Calculated properties

- 1T-PdSe2 in No. 164, P = 1 GPa: r²SCAN+D3(BJ) lowest zone-centre optic mode frequency (negative when imaginary) 122.7 cm⁻¹
- rhombohedral Ga2CaAs2 in No. 166: HSE06 theoretical band gap 0.4 eV
- rhombohedral AlPt2Y in No. 166: PBEsol mean ρ0 × λ over crystal directions 10.47 10⁻¹⁶ Ω m², in-plane ρ0 × λ (⊥ c) 8.982 10⁻¹⁶ Ω m², Voigt-Reuss-Hill Poisson ratio ν_VRH 0.335, aggregate compressional wave velocity VP 3.943 km s⁻¹, shear sound speed (polycrystalline) 1.965 km s⁻¹, elastic-constant Debye temperature TD 247.8 K
- cubic ZrSc3O in No. 221: PET-OMAD-S (machine-learned potential) (remark: without LO-TO splitting) highest Γ-point phonon frequency 362 cm⁻¹
- monoclinic Hg2Mg2S2SeTe in No. 8: r²SCAN+D4+SOC volume 27 Å3/atom
- trigonal In6As5N in No. 157, ε_biax = +1% in the (10-10) plane, all other strains zero: r²SCAN average nearest-neighbour interatomic distance 2.457 angstrom, shortest As nearest-neighbour distance 2.614 angstrom, distance from As to its farthest first-shell neighbor 2.718 angstrom
- Ti2Ni5Pd in I4/mmm: PBEsol aggregate compressional wave velocity VP 6.404 km s⁻¹, shear sound speed (polycrystalline) 3.504 km s⁻¹, elastic-constant Debye temperature TD 510.0 K
- tetragonal Cu2AgPSe4 in No. 121: r²SCAN+D4+SOC theoretical band gap 0.5 eV
- L12 SnPd3, (111) biaxial strain, ε = +0.75%: SG4 (remark: without LO-TO splitting) highest Γ-point phonon frequency 207 cm⁻¹
- triclinic GaHgBr4 in No. 2: HSE06+D3(BJ) theoretical band gap 3.4 eV
- monoclinic Au7RhTi4 in No. 12: PBEsol mixing enthalpy with respect to Cmmm TiRh2 and Cmmm TiAu2 12.44 meV per atom, Voigt-Reuss-Hill Poisson ratio ν_VRH 0.377, aggregate compressional wave velocity VP 4.027 km s⁻¹, shear sound speed (polycrystalline) 1.790 km s⁻¹, elastic-constant Debye temperature TD 237.2 K
- trigonal IrLiSe2 in No. 164: HSE06 theoretical band gap 1.7 eV
- rhombohedral PbAg2GeCl6 in No. 146: SevenNet-0 (machine-learned potential) ΔHf -0.8 eV per atom
- trigonal Al2Pt2YMg in No. 164: PBEsol bulk elastic modulus 113 GPa
- B2 AlFe: SevenNet-l3i5 (machine-learned potential) volume 12 Å3/atom [lab value: volume = 12.32 Å³/atom (diffraction)]
- tetragonal TlP in No. 87, P = 1 GPa: r²SCAN mean density of states in a window of roughly ±0.2 eV centred on EF 0.299 states/eV per atom
- cubic HfSi in No. 216: HSE06 (remark: doubtful: it includes the strain energy of another functional's geometry) ΔHf 0.5 eV per atom [lab value: HfSi (Pnma): formation enthalpy = -142 kJ/mol (298 K)]
- orthorhombic CdHgSe2 in No. 26: PBEsol volume 29 Å3/atom
- orthorhombic SnCa3F2 in No. 63, (001) biaxial strain, ε = -0.8%: PET-MAD-S 1.6 (machine-learned potential) volume 23 Å3/atom
- orthorhombic Cd4ZnSSe4 in No. 44: HSE06 distance from Cd to its farthest first-shell neighbor 2.647 angstrom
- cubic CoRuW6 in No. 200: HSE06 volume 15 Å3/atom
- rhombohedral SnAu2Sb in No. 166, (11-20) biaxial strain, ε = +0.75%: HSE06 volume 23 Å3/atom
- chalcopyrite SnCdSb2, (100) biaxial strain, ε = +1.2%: r²SCAN+rVV10 strain-induced change in total energy 1.642 meV per atom, mean in-plane stress σ∥ (positive = tensile) 0.632 GPa
- MgHgO2 in R-3m: PBEsol volume 13 Å3/atom
- NbVF6 in I4/mmm: HSE06 Voigt–Reuss–Hill shear modulus 28.37 GPa, Hill-averaged Young's modulus 76.06 GPa, largest local magnetic moment (spin contribution) 2.404 μB, Voigt-Reuss-Hill Poisson ratio ν_VRH 0.340
- In2Al2P3Sb in R3m: LDA volume 24 Å3/atom
- hexagonal CdCaAsH in No. 186: GAM volume 22 Å3/atom
- 2H delafossite AlCuO2: PBEsol+DMFT theoretical band gap 4.1 eV
- tetragonal Al4Cu2Fe in No. 139: HSE03 (remark: without LO-TO splitting) highest Γ-point phonon frequency 382 cm⁻¹
- C40 NbSi2 in No. 181: HSE06 mean density of states in a window of roughly ±0.2 eV centred on EF 0.294 states/eV per atom
- In4GaP3As2 in R3m, +3% uniaxial strain along [11-20], other dimensions held: N12 strain-induced change in total energy 7.557 meV per atom, uniaxial normal stress (compression negative) 3.224 GPa
- monoclinic In2AuAgZr8 in No. 12: HSE06 volume 22 Å3/atom